First-principles data

At the LAK level, Fe2P-type NiCoP (remark: doubtful: it includes the strain energy of another functional's geometry) shows an enthalpy of formation of -0.28 eV atom⁻¹.
When Zn2Te3O8 (C2/c) is measured, the formation enthalpy is -1722 kJ/mol (powder, 298.15 K, acid-solution calorimetry in 5 N HCl). At the DFT (PBEsol) level, zincospiroffite (Zn2Te3O8) shows an enthalpy of formation of -1.26 eV atom⁻¹.
At the r2SCAN meta-GGA level, Cd11Ba [I41/amd] shows an enthalpy of formation of -0.20 eV atom⁻¹.
According to DFT (PBE), VTiSi4 [P21/m] has an enthalpy of formation of -0.41 eV atom⁻¹.
According to PET-OMAD-S (machine-learned potential), ordered W0.5Mo0.5Te2 [Pmn21] (remark: doubtful: it includes the strain energy of another functional's geometry) has an enthalpy of formation of -0.15 eV atom⁻¹.
At the PBE+D3(BJ) level, a sheet of SnGeS2Se2 [P2/m] (1 layer) shows an enthalpy of formation of -0.25 eV atom⁻¹.
At the MACE-MPA-0 (machine-learned potential) level, ZrHf3C2Si2 [Pm] shows an enthalpy of formation of -0.37 eV atom⁻¹.
At the r2SCAN meta-GGA level, GaNi2Mg [Fm-3m] shows an enthalpy of formation of -0.33 eV atom⁻¹.
At the PET-OMat-S (machine-learned potential) level, an isolated sheet of SnNbS4 [C2/m] (number of layers: 1) (remark: doubtful: it includes the strain energy of another functional's geometry) shows an enthalpy of formation of -0.63 eV atom⁻¹.
According to rev-vdW-DF2, an isolated sheet of Ge4SSeTe2 [P21/m] (number of layers: 1) has an enthalpy of formation of -0.12 eV atom⁻¹.
According to PET-OMat-S+D3(BJ) (machine-learned potential), Sb2SeTe2 [R3m] has an enthalpy of formation of -0.18 eV atom⁻¹.
At the DFT (PBE) level, an isolated sheet of Sn2SiGeSe8 shows an enthalpy of formation of -0.25 eV atom⁻¹.
At the SevenNet-l3i5 (machine-learned potential) level, KRb3Ta4O12 [Cm] shows an enthalpy of formation of -2.63 eV atom⁻¹.
At the DFT (PBE) level, Co2ZnCd2MgO6 [Cm] shows an enthalpy of formation of -1.17 eV atom⁻¹.
At the MACE-MPA-0 (machine-learned potential) level, NiTiGe [Pnma] shows an enthalpy of formation of -0.68 eV atom⁻¹.
According to PBE+D4, Sr3NaSbO6 [R-3c] has an enthalpy of formation of -2.45 eV atom⁻¹.
At the PET-OMat-S (machine-learned potential) level, ordered AlP0.5As0.5 [Pmn21] shows an enthalpy of formation of -0.55 eV atom⁻¹.
According to PET-OMat-S (machine-learned potential), Fe8SeSTe6 [Amm2] has an enthalpy of formation of -0.13 eV atom⁻¹.
According to revPBE, In2PAs [Cm] (remark: doubtful: it includes the strain energy of another functional's geometry) has an enthalpy of formation of -0.24 eV atom⁻¹.
At the r2SCAN meta-GGA level, ZrTiGeSi3 [C222] shows an enthalpy of formation of -0.47 eV atom⁻¹.
According to SevenNet-0 (machine-learned potential), D03 GaFe3 [Fm-3m] has an enthalpy of formation of -0.15 eV atom⁻¹.
At the RPBE level, Ta2LiNaO6 [R3] (remark: doubtful: it relaxed to a cell whose proportions differ from the given one's by over 8%) shows an enthalpy of formation of -2.53 eV atom⁻¹.
According to DFT (PBEsol), brannerite-type cadmium metavanadate has an enthalpy of formation of -2.15 eV atom⁻¹.
At the SevenNet-0 (machine-learned potential) level, Zr3CN2 [Immm] shows an enthalpy of formation of -1.47 eV atom⁻¹.